At the PBE0 level, Ir3Ge7-type Mo3Sb7 shows a Debye temperature of 277 K. In experiments on Mo3Sb7 (Im-3m), the Debye temperature is 283 K (polycrystal, calorimetric, relaxation calorimetry).

According to r2SCANh, TiRh3 [Pm-3m] has a Debye temperature of 522 K. Measurements on TiRh3 (Pm-3m) find a Debye temperature of 526 K (calorimetric).

At the HSE level, rock-salt ZrC [Fm-3m, no. 225] shows a Debye temperature of 733 K. Experiment gives it a Debye temperature of 587 K (diffraction).

At the HSE level, skutterudite IrSb3 shows a Debye temperature of 316 K. In experiments on IrSb3 (Im-3), the Debye temperature is 303 K (skutterudite).

At the r2SCAN0 level, β-SiC shows a Debye temperature of 1218 K. Measurements on it find a Debye temperature of 1200 K (3C, quoted as acoustic-phonon Debye temperature, approximate).

According to HSE, rutile MnF2 [P4_2/mnm, no. 136] has a Debye temperature of 397 K. When it is measured, the Debye temperature is 392.4 K (rutile, 293 K, from elastic constants, Hill average of single-crystal constants, pulse ultrasonic).

At the r2SCANh level, GaPd [P2_13, no. 198] shows a Debye temperature of 327 K.

At the HSE06+D3 level, rock-salt NaBr [Fm-3m, no. 225] shows a Debye temperature of 237 K. As measured, it has a Debye temperature of 225 K (cubic, single crystal).